Formula	Space group	System	expt.	Method	Remark	Highest Γ-point phonon frequency [1/cm]
Sr2Au4ZnAgAl4	C2/m, monoclinic	external pressure of 1 GPa	-	PET-MAD-S 1.6 (machine-learned potential)	without LO-TO splitting	301
beta-ZrSi	Cmcm	+2% biaxial strain in the (010) plane	-	DFT-HSE06	without LO-TO splitting	370
SiO2	Ibam	at 6 GPa	SiO2 (rutile (stishovite), P42/mnm) at ambient pressure: highest zone-centre phonon = 967 cm⁻¹ (Raman scattering)	rVV10	doubtful: it relaxed to a cell whose proportions differ from the given one's by over 8%; without LO-TO splitting	1009
In2Ga5N4As3	Cm, monoclinic	-	-	DFT-r2SCAN	without LO-TO splitting	612
ordered Mg0.25Hg0.75S	C2/m, monoclinic	-	-	DFT-PBEsol	without LO-TO splitting	315
SnSbTe3	P21/m, monoclinic	-	-	r2SCAN+rVV10	without LO-TO splitting	172
CsRbAu2Te2Se4	C2, monoclinic	ε_[100] = -0.5%, uniaxial	-	DFT-r2SCAN	without LO-TO splitting	232
α-germanium nitride	-	ε_[11-20] = -2.4%, uniaxial	unstrained Ge3N4 (Fd-3m): highest zone-centre phonon = 856 cm⁻¹ (powder, Raman spectroscopy)	DFT-PBEsol	without LO-TO splitting	889